Computed values

Experiment gives Cu3Sn (Cmcm) a volume of 14.28 Å³/atom (293 K, diffraction). We ran PBEsol on Cu<sub>3</sub>Sn in I4/mmm, No. 139 and found that its cell volume per atom is 13.8 Å3/atom.

We ran PBEsol on SbInSe<sub>3</sub> in P2<sub>1</sub>/m, No. 11 and found that its cell volume per atom is 26.7 Å3/atom.